First-principles data

When NbPd15Zn4 (P4/mmm) is calculated with r²SCAN, the mean net atomic charge of Nb from Bader analysis is 1.56 e, the mean net atomic charge of Pd from Bader analysis is -0.25 e and the mean net atomic charge of Zn from Bader analysis is 0.56 e. We ran r²SCAN on orthorhombic YNiIn$_2$ (Cmcm, orthorhombic) and found that its formation energy per atom is -0.5 eV atom⁻¹. When orthorhombic Pd$_5$AgGe$_2$ (Immm, orthorhombic) is calculated with r²SCAN, the unscreened Drude plasma frequency ħω_p is 4.66 eV, the smallest principal Drude plasma energy ħω_p is 4.13 eV, the LSPR quality factor −ε′/ε″ (λ = 633 nm) is 0.32, the solar absorptivity of the opaque material is 38 %, the luminous transmittance T$_{lum}$ for a 10 nm thin film is 30 % and the hyperbolic window width is 0.00 eV. We ran r²SCAN on Ca3Mg7Sn4 (C2/m) and found that its ratio of absorption cross-section to particle volume for a small sphere suspended in water at wavelengths of 400 to 700 nm is 12 μm²/μm³ and its ratio of absorption cross-section to particle volume for a small sphere suspended in water at wavelengths of 700 to 1350 nm is 4.1 μm²/μm³. When Cu2Sb (C2/m) is calculated with r2SCAN+rVV10, the cell volume per atom is 17 A^3/atom. As measured, Cu2Sb (P4/nmm) has a volume of 16.28 Å³/atom (diffraction). When orthorhombic CsGeON (Pca2$_1$, orthorhombic) is calculated with r²SCAN, the density of states effective mass for electrons is 0.35 m_0, the N$_c$ at 300 K is 5.3e+18 cm⁻³, the energy distance from the lowest conduction band to the next is 1.25 eV, the effective mass (holes) is 4.4 m_0, the m*$_{DOS}$,h is 6.9 m_0 and the effective density of states at the valence band edge at 300 K is 4.5e+20 cm⁻³. We ran r2SCAN+rVV10 on monoclinic Cs$_4$CuAuP$_2$ (C2/m, monoclinic) and found that its P 3p PDOS per atom integrated over occupied states is 4.6 and its centroid of the occupied P 3p PDOS (E$_{VBM}$ = 0) is -1.80 eV. We ran r²SCAN on Mg3Ag5Sn (P63/mcm) and found that its formation energy per atom is -0.1 eV atom⁻¹. When orthorhombic SrPdBi$_3$ (Pmn2$_1$, orthorhombic) is calculated with r2SCAN+rVV10, the cell volume per atom is 30 A^3/atom. When CaNiIn5 (P4/mmm) is calculated with r²SCAN, the unscreened Drude plasma frequency ħω_p is 5.58 eV, the smallest principal Drude plasma energy ħω_p is 4.90 eV, the energy of the lowest-lying plasmon is 11.95 eV, the LSPR quality factor −ε′/ε″ (λ = 633 nm) is 0.54, the solar absorptivity of the opaque material is 29 % and the luminous transmittance T$_{lum}$ for a 10 nm thin film is 16 %. We ran r²SCAN on YAgGa (Imm2) and found that its interband imaginary permittivity ε″ at 3 eV is 9.8 and its interband imaginary permittivity ε″ at 5 eV is 7.6. When orthorhombic Nb$_2$Pt$_3$S$_8$ (Pbam, orthorhombic) is calculated with HSE, the computed band-gap energy is 0.9 eV.